DFT results

Crystal  Space group  Case  Theory  Volume [Å³ per atom]  experiment
PtAu2  No. 164  -  hybrid DFT (HSE06)  16.6  -
cubic CsCaBr3  -  +0.5% uniaxial strain along [001]  DFT (r2SCAN)  37.4  -
KN3  No. 166  -  DFT-LDA  18.1  KN3 (I4/mcm): volume 16.62 Å³/atom (diffraction)
TiCu2Ga  No. 225  -  DFT (PBEsol)  13.1  -
HfPd3  No. 221  -  DFT (r2SCAN)  15.8  HfPd3 (P63/mmc): volume 15.57 Å³/atom (diffraction)
In2Al3N5  No. 160  at 15 GPa  DFT (r2SCAN)  11.5  -
InAlN2  No. 156  at 6 GPa  DFT (PBEsol)  12.5  -
Sc3TiN4  No. 65  -  revTPSS  10.9  -
ZnInAsSe  R3m  -  optB88-vdW  26.7  -
CaMgAgAuCd  No. 20  -  DFT (PBEsol)  22.2  -
thortveitite (Sc2Si2O7)  No. 12  -  DFT (PBEsol)  11.5  volume 11.47 Å³/atom (diffraction)
zinc-blende SnSi  -  -  LAK  28.4  -
Zr2AuAg  No. 99  -  DFT (r2SCAN)  19.9  -
Mg2Cd2ZnTe5  No. 119  -  DFT (PBEsol)  32.6  -
La2InSn  No. 123  -  rev-vdW-DF2  29.9  -
Mg2SnGeSe6  No. 146  -  vdW-DF-cx  24.3  -
YAg2Al  No. 225  -  r²SCAN+SOC  19.6  -
CrB-type YCo  Cmcm  -  DFT (PBEsol)  19.2  -
Nb2Si3C5  No. 156  -  MACE-MPA-0 (machine-learned potential)  12.2  -
Hf2AgNi3Al2  No. 115  -  DFT (r2SCAN)  14.8  -
Cs2KRbCa4Sb4  No. 107  -  PET-OMat-S (machine-learned potential)  42.5  -
CuAlS2  P-4m2  at 6 GPa  MS-B86bl  17.5  CuAlS2 (I-42d) at ambient pressure: volume 18.38 Å³/atom (diffraction)
KAlS2  I-42d  -  DFT (PBEsol)  24.6  -
Ni2CuSn  P63/mmc  -  HSEsol  13.5  Ni2CuSn (Fm-3m): volume 13.05 Å³/atom (diffraction)